KLaP2S6 (P21/c): calculated and measured properties

Volume: calculated: DFT (r2SCAN) 24.81 Å³/atom; r2SCAN+rVV10 24.01 Å³/atom | lab: 24.10 Å³/atom (169 K, diffraction)